Benchmark for Na3Ca2TaO6 (Fddd)

### Volume
| source | value | notes |
|---|---|---|
| HSE06 | 12.77 Å³/atom | calculated |
| PET-MAD-S 1.6 (machine-learned potential) | 12.66 Å³/atom | calculated |
| PBEsol | 12.61 Å³/atom | calculated |
| r2SCAN+rVV10 | 12.54 Å³/atom | calculated |
| r2SCAN | 12.69 Å³/atom | calculated |
| measured | 12.81 Å³/atom | 298 K, diffraction |